DFT results

With DFT-PBEsol, we obtain for SrCd2In2 (space group I4/mmm) an atomic volume of 26.6 Å3/atom. Calculations on Y5Ir2Pb (space group I4/mcm) with r2SCAN+rVV10 yield an atomic volume of 25.4 Å3/atom. With r2SCAN+D4, we obtain for orthorhombic PtUO₄ (space group Immm, no. 71) an atomic volume of 15.1 Å3/atom. Calculations on tetragonal LaZnPO (space group P4/nmm, no. 129) with DFT-r2SCAN yield an atomic volume of 18.1 Å3/atom. With DFT-r2SCAN, we obtain for hexagonal Bi₃(TeO₆)(BO₃) (space group P6₃, no. 173) an atomic volume of 14.1 Å3/atom. Measurements on it find a volume of 13.97 Å³/atom (293 K, diffraction). Calculations on CsNaAc2O4 (space group P3m1) with DFT-PBEsol yield an atomic volume of 19.8 Å3/atom. With DFT-r2SCAN, we obtain for monoclinic CsV₂SbO₈ (space group P2₁/c, no. 14) an atomic volume of 16.4 Å3/atom. Calculations on Pb2ThO4 (space group P-3m1) with DFT-HSE06 yield an atomic volume of 18.8 Å3/atom. With r2SCAN+D4, we obtain for trigonal GaGe₂Te (space group P3̄m1, no. 164) an atomic volume of 26.5 Å3/atom. Calculations on cubic YPtH₃ (space group Pm3̄m, no. 221) with DFT-PBEsol yield an atomic volume of 10.0 Å3/atom. Calculations on tetragonal BaCu₆P₂ (space group P4/mmm, no. 123) with r2SCAN+rVV10 yield an atomic volume of 15.8 Å3/atom. With DFT-r2SCAN, we obtain for shandite Rh₃Sn₂S₂ an atomic volume of 17.8 Å3/atom.